DFT results

[DFT (PBEsol)] HfNb3N4 (P-6m2): unit-cell edge length a = 2.988 Å, lattice parameter c = 11.00 Å, density ρ = 10.02 g cm⁻³, mean nearest-neighbor separation = 2.195 Å, minimum first-shell coordination distance d_min of Hf = 2.232 Å, longest Hf–neighbour distance in the first coordination sphere = 2.232 Å
[vdW-DF-cx] HfO2 (P42/nmc): calculated lowest direct band-gap energy E_dir = 4.645 eV; vs observed: HfO2 (phase not stated): smallest direct gap = 5.9 eV
[PET-OMAD-S (machine-learned potential)] GeSi4C5 (No. 8), +1.5% uniaxial strain along [010]: volume = 10.7 Å³ per atom
[DFT (r2SCAN)] Zr2Ta2CN3 (No. 123), at 8 GPa: D(E) averaged from about 0.2 eV below to about 0.2 eV above EF = 0.344 states/eV per atom
[r2SCAN+rVV10] potassium lutetium sulfide (KLuS2) (No. 166), +3% biaxial strain in the (10-10) plane: volume = 25.4 Å³ per atom; vs observed: unstrained KLuS2 (R-3m): volume = 24.61 Å³/atom (301 K, diffraction)
[DFT (PBE)] lead zirconium titanium oxide (Pb2ZrTiO6) (No. 123): directionally averaged hole effective mass (harmonic mean) = 0.446 m_e
[PBE0] Mn3TeO6 (No. 148) (remark: not the ground state): net spin moment = 1.50 μ_B/atom
[DFT (PBEsol)] intermetallic Co2TiAg (No. 25): calculated energy band gap = 0.00 eV
[PBE+U] MnNiPt2O6 (Pbam): net spin moment = 0.00 μ_B/atom
[MACE-MPA-0 (machine-learned potential)] intermetallic Li2AuBi (No. 216): volume = 19.6 Å³ per atom; vs observed: volume = 18.38 Å³/atom (diffraction)
[GW (G0W0@PBE)] rubidium niobium oxide (RbNbO3) (No. 6), on the lattice of KNbO3: calculated energy band gap = 3.12 eV
[DFT (PBEsol)] ruthenium nickel silicide (RuNiSi4) (No. 166), at 7.5 GPa: volume change = -4.019 %
[DFT (PBE)] SnHg4GeSe8 (No. 5): minimum first-shell coordination distance d_min of Sn = 2.583 Å, longest Sn–neighbour distance in the first coordination sphere = 2.584 Å
[SevenNet-l3i5 (machine-learned potential)] cubic MoMgSr2O6: volume = 12.8 Å³ per atom; vs observed: MoMgSr2O6 (P-1): volume = 12.27 Å³/atom (diffraction)
[rSCAN] zinc niobium selenide (ZnNb2Se6) (No. 136): D(E) averaged from about 0.4 eV below to about 0.4 eV above EF = 0.426 states/eV per atom
[DFT (PBEsol)] gallium indium nitride (GaIn5N6) (No. 156), +1.2% uniaxial strain along [0001]: strain energy per atom = 1.288 meV/atom, applied uniaxial stress (σ > 0 for tension) = 2.442 GPa